Computed values

formula & symmetry & case & expt. & theory & remark & result \\
\hline
ZrVB$_{2}$O$_{6}$ & R-3 & - & - & r2SCAN meta-GGA & - & shear modulus 75 GPa; Young's modulus 195 GPa \\
intermetallic TbNiAl$_2$ & Cmcm, No. 63 & - & - & r2SCAN meta-GGA & - & energy of formation -0.7 eV/atom \\
AgLuS$_{2}$(100) & Pnma & - & - & r2SCAN meta-GGA & - & ionization energy 6.4 eV \\
Sn$_{3}$Al$_{2}$Cu$_{3}$Ir$_{2}$TaHf$_{4}$ & C2 & - & - & r2SCAN meta-GGA & - & net moment 0.0 μB/atom \\
ZnGaGeAs3 & C2221 & - & - & r2SCAN+rVV10 & - & shear modulus 45 GPa; Young's modulus 113 GPa \\
ScSnSbO6 & P42nm & - & - & G0W0 with spin-orbit coupling & - & calculated band gap 4.3 eV \\
Al$_{8}$Co$_{3}$MgO$_{16}$ & P-4m2 & - & - & r2SCAN+U & - & largest atomic moment 2.49 μB; magnetisation 0.00 T; lead of parallel spins over the best other order -8 meV per magnetic atom \\
rock-salt MnTe & Fm-3m & - & MnTe (hexagonal, P63/mmc): hole mass 0.35 m_e (single crystal, 2.5e+17 carriers per cm³, 100 K, p-type, from thermopower and resistivity) & r2SCAN+rVV10 & - & electrons' distance to the next band at their edge 0.52 eV; holes' least distance to the next band, among the states near their edge 0.00 eV; hole mass in the lightest direction 0.28 mₑ; hole mass in the heaviest direction 0.28 mₑ; distance from the holes' edge to the other spin's 0.00 eV; holes' distance to the next band at their edge 0.00 eV \\
YBeSiN3 & Cc & - & - & r2SCAN meta-GGA & - & energy of formation -1.5 eV/atom \\
Ca2MoO5 & C2 & - & - & r2SCAN meta-GGA & - & energy of formation -2.8 eV/atom \\
BaSrSF2 & Amm2 & - & - & r2SCAN meta-GGA & - & density 4.24 g/cm³; energy above competing phases 69 meV/atom; cohesive energy 5.14 eV/atom \\
ordered RhCd$_{0.125}$Zn$_{0.875}$Sb & Immm & - & - & r2SCAN+rVV10 & - & net moment 0.0 μB/atom \\
La2Zr2O7 & Fd-3m & interstitial Cu & - & the study of a defect (r2SCAN, against HSE06's band edges) & - & defect's formation energy in mid-gap, under the growth that favours it 2.23 eV; mid-gap cost of interstitial Cu from its element 2.23 eV \\
moncheite (PtTe$_{2}$) & - & - & formation enthalpy -81 kJ/mol (powder, 298.15 K, calorimetry) & the RPA on formation and cohesion (on r2SCAN's orbitals) & - & formation energy by the RPA -0.41 eV per atom; cohesive energy by the RPA 3.75 eV per atom \\
Tm6YP3S6 & P-31m & (2-1-12) surface, against: TiO2 & - & band alignment in G0W0 (on r2SCAN's bands) & 4f levels left out & barrier for holes from rutile TiO2 by G0W0 -2.68 eV; limiting barrier from rutile TiO2 by G0W0 -2.68 eV \\
Mg$_{19}$Sc$_{4}$Ca$_{6}$ & F-43m & - & - & r2SCAN meta-GGA & - & energy of formation 0.0 eV/atom \\
TlGeSbO$_{6}$ & P312 & - & - & r2SCAN meta-GGA & - & energy of formation -1.4 eV/atom \\
As$_{2}$O$_{5}$ & Pnma & - & As2O5 (P212121): formation enthalpy -924.9 kJ/mol, or -1.369 eV/atom & HSE06 hybrid DFT & - & energy of formation -1.1 eV/atom \\
Al$_{8}$Pd$_{5}$Ni$_{2}$ & R-3m & - & - & r2SCAN meta-GGA & - & shear modulus 54 GPa; Young's modulus 146 GPa \\
merenskyite (PdTe$_{2}$) & - & - & bulk modulus 62.9 GPa (trigonal layered CdI2-type, powder, 300 K, high-pressure XRD) & r2SCAN meta-GGA & - & bulk modulus 53 GPa \\
Bi$_{2}$Te$_{2}$S & P-3m1 & - & - & rev-vdW-DF2 & - & energy of formation -0.3 eV/atom \\
Ag$_{2}$Yb$_{2}$Nd & P4/mbm & - & - & r2SCAN meta-GGA & 4f moments left out & net moment 0.0 μB/atom \\
C-type Gd$_{2}$O$_{3}$ & - & - & band gap 5.3 eV (approximate) & HSE06 hybrid DFT & - & calculated band gap 5.2 eV \\
Sc$_{2}$IF$_{5}$ & Pbam & - & - & r2SCAN meta-GGA & - & volume 21 Å³/atom \\
Co$_{7}$GeF$_{16}$ & Pm & - & - & r2SCAN+U & - & energy of formation -2.3 eV/atom \\
Ta$_{7}$C$_{6}$(001) & I4/mmm & - & - & r2SCAN meta-GGA & - & work function 3.5 eV \\
Mn2Ti3O8 & P4332 & - & - & HSE06 hybrid DFT & - & largest atomic moment 4.06 μB; magnetisation 0.00 T; lead of parallel spins over the best other order -10 meV per magnetic atom \\
Ta$_{2}$FeO$_{6}$ & P4$_{2}$/mnm & - & - & r2SCAN+U & - & shear modulus 88 GPa; Young's modulus 231 GPa \\
ordered Sn$_{0.125}$Ge$_{0.875}$(211) & P-43m & - & - & r2SCAN meta-GGA & - & surface energy 1.1 J/m2 \\
Be$_{2}$Ta$_{3}$Si(031) & Fddd & - & - & r2SCAN meta-GGA & - & work function 4.7 eV \\
Ti$_{23}$CrO$_{48}$ & P1 & - & - & r2SCAN+U & - & shear modulus 68 GPa; Young's modulus 183 GPa \\
ordered LiCaSb$_{0.5}$As$_{0.5}$ & Pmc2$_{1}$ & - & - & r2SCAN+rVV10 & - & volume 22 Å³/atom \\